Within MACE-MPA-0 (machine-learned potential), Ti2SO in Imm2 (+2% uniaxial strain along [100]) is found to have a V/N of 14 Å³/atom.
Within MACE-MPA-0 (machine-learned potential), CoAg2Al in No. 156 is found to have a V/N of 15 Å³/atom.
GeSb2Te4 in No. 119 (at 2 GPa) was studied in DFT-LDA, where its V/N equals 29 Å³/atom.
TaVO4 in No. 65 was studied in MACE-MPA-0 (machine-learned potential), where its V/N equals 12 Å³/atom.
Within DFT (PBE), rock-salt InN is found to have a V/N of 13 Å³/atom. As measured, InN (P63mc) has a volume of 15.39 Å³/atom (diffraction).
InSe in No. 140 (-2% uniaxial strain along [001]) was studied in MACE-MPA-0 (machine-learned potential), where its V/N equals 29 Å³/atom.
Within PET-OMat-S (machine-learned potential), Mo6C5 in No. 12 is found to have a V/N of 11 Å³/atom.
InAlAsSb in No. 156 was studied in MACE-MPA-0 (machine-learned potential), where its V/N equals 30 Å³/atom.
Within SevenNet-0 (machine-learned potential), PdNiSi2 in No. 31 (-1.5% uniaxial strain along [010]) (remark: doubtful: it relaxed to a cell whose proportions differ from the given one's by over 8%) is found to have a V/N of 14 Å³/atom.
WMoO6 in No. 25 (-2.4% biaxial strain in the (001) plane) was studied in PET-OMat-S (machine-learned potential), where its V/N equals 14 Å³/atom.
GaInO3 in No. 155 was studied in MACE-MPA-0+D3(BJ) (machine-learned potential), where its V/N equals 11 Å³/atom. Experiment gives GaInO3 (P63/mmc) a volume of 11.42 Å³/atom (diffraction).
Within r²SCAN+rVV10, GeSiC2 in No. 187 (+0.75% biaxial strain in the (0001) plane) is found to have a V/N of 15 Å³/atom.
CuZr in Pm-3m was studied in EAM (force field), where its V/N equals 16 Å³/atom.
Within DFT (PBEsol), Pb2SnSSe2 in No. 71 (-1.5% uniaxial strain along [100]) is found to have a V/N of 27 Å³/atom.
La2MnCoSi2 in No. 115 (-1% biaxial strain in the (001) plane) was studied in DFT (PBE), where its V/N equals 20 Å³/atom.
Within MACE-MPA-0 (machine-learned potential), SnGe2Si3N8 in No. 6 (-2.4% biaxial strain in the (001) plane) is found to have a V/N of 12 Å³/atom.
GaSbTe3 in No. 160 was studied in PBE+D3(BJ), where its V/N equals 29 Å³/atom.
wurtzite ZnTe in No. 186 was studied in DFT (PBEsol), where its V/N equals 28 Å³/atom. Measurements on it find a volume of 27.59 Å³/atom (diffraction).
Within DFT (PBE), Pb2RuSnO6 in No. 87 is found to have a V/N of 13 Å³/atom.
Ru5Pt in No. 59 (+1.5% biaxial strain in the (001) plane) was studied in MACE-MPA-0 (machine-learned potential), where its V/N equals 14 Å³/atom.
Within PET-OMat-S (machine-learned potential), Sc2ZnPb in No. 123 (+1.5% uniaxial strain along [100]) is found to have a V/N of 22 Å³/atom.
α-PbO2-type SnO2 in Pbcn was studied in PET-OMat-S (machine-learned potential), where its V/N equals 12 Å³/atom. In the lab, SnO2 (P42/mnm) shows a volume of 11.91 Å³/atom (diffraction).
Cd6GaBi in No. 166 was studied in PET-OMat-S (machine-learned potential), where its V/N equals 25 Å³/atom.
Within DFT (PBE), VO2 in No. 26 (remark: not the ground state; doubtful: the cell's symmetry or starting geometry may have kept it from a lower structure) is found to have a V/N of 11 Å³/atom. Experimentally, VO2 (P21/c) has a volume of 9.79 Å³/atom (diffraction).
Within PET-OMat-S (machine-learned potential), Hf2Ti2CrC5 in No. 166 is found to have a V/N of 11 Å³/atom.
Within PET-MAD-S 1.6+D3(BJ) (machine-learned potential), Ti3Pt3Ge2Si in No. 20 is found to have a V/N of 17 Å³/atom.
LaYO3 in No. 156 (at 10 GPa) was studied in vdW-DF-cx, where its V/N equals 14 Å³/atom.
ZrSnGe4Si2O16 in No. 8 was studied in r2SCAN meta-GGA, where its V/N equals 10 Å³/atom.
ZrTiN2 in P4/mmm (-1.5% uniaxial strain along [001]) was studied in DFT (PBE), where its V/N equals 11 Å³/atom.
HfTi3N4 in No. 123 (+1.5% biaxial strain in the (100) plane) was studied in MACE-MPA-0 (machine-learned potential), where its V/N equals 10 Å³/atom.
BaSrTi2O6 in No. 38 was studied in PET-MAD-S 1.6 (machine-learned potential), where its V/N equals 12 Å³/atom.
SnSi4C5 in No. 156 (+0.75% biaxial strain in the (0001) plane) was studied in GFN1-xTB (tight binding), where its V/N equals 12 Å³/atom.